compound	symmetry	case	method	remark	result	measured
wurtz-stannite Ag2CdSiS4	-	-	r2SCAN	-	length of lattice vector a 7.649 Å; cell parameter along the b axis 7.043 Å; lattice parameter c 6.606 Å	a = 7.957 Å (single crystal, 294 K, single-crystal X-ray diffraction, on the paper's own axes)
Hf2ZnC	P63/mmc	B substituting for C, 1 in 8	PBEsol	-	ΔE_sub 1.31 eV	-
WPd3	Pmmn	-	r2SCAN+SOC	-	density of states within about 0.2 eV of the Fermi energy 0.611 states/eV per atom	-
Sn2BiSbSe5	Cm	neutral tin antisite on the antimony site, 36-atom simulation cell, with respect to the elemental phases	optB88-vdW	doubtful: it includes the strain energy of another functional's geometry	defect formation energy -0.43 eV	-
SiC	Cm	-	SevenNet-0 (machine-learned potential)	-	average volume per atom 10.5 Å³/atom	SiC (R3m): volume 10.36 Å³/atom (diffraction)
BeCdPb2As4	I-42m	-	HSE06	-	density of states within about 0.4 eV of the Fermi energy 0.097 states/eV per atom	-
K2Al2SeSTe2	C2	-	r2SCAN	doubtful: the cell and its end members may not have kept one structure	mixing enthalpy with respect to I212121 KAlSTe and I212121 KAlSeTe -1.147 meV/atom	-
Ti2Se3	R-3c	-	r2SCAN	-	average volume per atom 20.7 Å³/atom	-
Cu7Sn	Fm-3m	neutral vacant copper site (next to 10 Cu and 2 Sn), Sn-rich limit, 32-atom supercell	PBEsol	-	defect formation energy 0.82 eV	-
SrNi2In2(110) surface	C2/m	d_slab = 11.4 Å	r2SCAN	-	mean nearest-neighbour distance 2.571 Å; height difference between the highest and lowest nuclei in the film 10.20 Å; shortest interatomic distance 2.325 Å	-
Zr2AuZn(110) surface	P4/mmm	d_slab = 6.6 Å	PBEsol	-	E_vac − EF 3.91 eV	-
Ta5Ti2C7	R-3m	-	GAM	-	density of states within about 0.4 eV of the Fermi energy 0.306 states/eV per atom	-